Band gap, by material and method

### filled skutterudite SrOs4As12
| source | value | notes |
|---|---|---|
| measured | 0 eV | filled skutterudite, a metal, no gap |
| r²SCAN | 0.00 eV | calculated |

### TlTaS3 (Pnma)
| source | value | notes |
|---|---|---|
| measured | 0.78 eV | optical gap, at an unstated temperature |
| GGA-PBEsol | 0.23 eV | calculated |
| QSGW, on the r2SCAN structure | 1.48 eV | calculated |
| HSE | 1.10 eV | calculated |
| DFT-LDA | 0.00 eV | calculated |
| r²SCAN | 0.72 eV | calculated |
| CAM-B3LYP, on the r2SCAN structure | 3.65 eV | calculated |
| G0W0 with spin-orbit coupling | 1.13 eV | calculated |
| PBE0 | 1.89 eV | calculated |

### Remeika phase Ca3Co4Sn13
| source | value | notes |
|---|---|---|
| measured | 0 eV | Pr3Rh2Sn13 type, cP40, a metal, no gap |
| r²SCAN | 0.00 eV | calculated |

### cubic K2SiF6
| source | value | notes |
|---|---|---|
| measured | 9.6 eV | optical gap, powder, 7.3 K, exciton peak in synchrotron VUV luminescence excitation spectrum |
| r²SCAN | 8.60 eV | calculated |
| G0W0@r2SCAN | 13.15 eV | calculated |
| GW (G0W0@r2SCAN) | 12.97 eV | calculated |
| GGA-PBEsol | 7.46 eV | calculated |
| GGA-PBE | 7.20 eV | calculated |
| HSE | 9.93 eV | calculated |
| mBJ | 11.90 eV | calculated |
| DFT-LDA | 7.84 eV | calculated |